Formula & Symmetry & Theory & Result & measured \\
\hline
KHC$_4$O$_4$Cl$_2$ & P1 & DFT-r2SCAN & electron mass (at 6° from a) 2.2 m_e; electron mass (at 16° from b) 8.7 m_e; electron mass (at 16° from the normal to the ab plane) 40 m_e & - \\
FrIn$_3$Br$_8$ & P-3m1 & r2SCAN+rVV10 & electron effective mass 0.43 m_e & - \\
Cu2NiSiS4 & Fmm2 & DFT-r2SCAN & largest spin moment within a sphere 1.28 μB & - \\
LaGaOS$_2$ & Pbcm & r2SCAN with spin–orbit coupling & r2SCAN gap with the coupling 2.33 eV & band gap = 3.0 eV (diffuse reflectance) \\
HfZrPt6 & P4/mmm & DFT-r2SCAN & electrons per atom (filled shells, Hf 5d) 2.9; band centre from the Fermi level (filled shells, Hf 5d) -4.80 eV; electrons per atom (filled shells, Zr 4d) 2.9; band centre from the Fermi level (filled shells, Zr 4d) -4.67 eV; electrons per atom (filled shells, Pt 5d) 8.9; band centre from the Fermi level (filled shells, Pt 5d) -4.49 eV & - \\
CsK$_2$WF$_6$ & P2$_1$/c & r2SCAN+U & other spins edge below the valence band top 3.91 eV; other spins edge above the conduction band bottom 0.18 eV & - \\
Sc$_2$SbN & P4/nmm & DFT-r2SCAN & reflectance (450 nm) 41 %; reflectance (550 nm) 40 %; reflectance (633 nm) 39 %; reflectance (650 nm) 39 % & - \\
Tl$_2$(SH)Cl & P2$_1$/m & r2SCAN+rVV10 shifted to the HSE06 gap & refractive index at long wavelengths 2.41; electronic permittivity 5.79; refractive index at 589 nm 2.62; birefringence at long wavelengths 0.199; birefringence at 589 nm 0.320; onset of direct absorption at 1 per μm 2.47 eV & - \\
Mn$_2$IrPt$_9$ & P4/mmm & DFT-r2SCAN & bulk modulus 244 GPa & - \\
HfFeP & P-62m & DFT-r2SCAN & elastic constant (C11) 304 GPa; elastic constant (C12) 108 GPa; elastic constant (C13) 133 GPa; elastic constant (C33) 312 GPa; elastic constant (C44) 145 GPa & - \\
LaTaNbIr$_2$ & I-4m2 & DFT-r2SCAN & unscreened plasma energy of free electrons 4.49 eV; least unscreened plasma energy over polarisations 3.47 eV; lowest plasmon 13.51 eV; sunlight absorbed by an opaque piece 47 %; daylight through a 10 nm film 21 %; width of hyperbolic range 0.00 eV & - \\
MnSc3Se6 & R3 & DFT-r2SCAN & magnetic moment 0.40 μB/atom & - \\
HfVCo & Amm2 & DFT-r2SCAN & formation energy -0.19 eV/atom & - \\
CsAuSe$_2$ & P4/mbm & r2SCAN+rVV10 & energy above hull 0.0 meV/atom; cohesive energy 3.21 eV/atom; density 6.41 g/cm³; formation energy with spin-orbit coupling -0.721 eV/atom & - \\
C$_4$H$_9$NO$_4$S & Pc & r2SCAN+rVV10 shifted to the HSE06 gap & refractive index at 589 nm (at 41° from a) 1.60; refractive index at 589 nm (along b) 1.63; refractive index at 589 nm (at 14° from c) 1.71 & - \\
KSb$_2$O$_4$H$_2$Te$_2$ & R-3 & DFT-r2SCAN & calculated least direct gap 0.70 eV; calculated band gap with spin-orbit coupling 0.57 eV & - \\